First-principles data

In experiments on GaSe (R3m), the band gap is 2.0 eV. Calculations on γ-gallium selenide with QSGW with the vertex yield a smallest direct gap in vertex-corrected quasiparticle self-consistent GW of 2.21 eV and a fundamental gap from vertex-corrected quasiparticle self-consistent GW of 2.21 eV.